How well do first-principles methods describe ScV2Ga4 (I4/mmm)?

Lattice constant a
- calculated, r2SCAN meta-GGA: 6.448 Å
- expt.: 6.432 Å (experimental value quoted from Grin et al.)

Lattice constant c
- calculated, r2SCAN meta-GGA: 5.15 Å
- expt.: 5.216 Å (experimental value quoted from Grin et al.)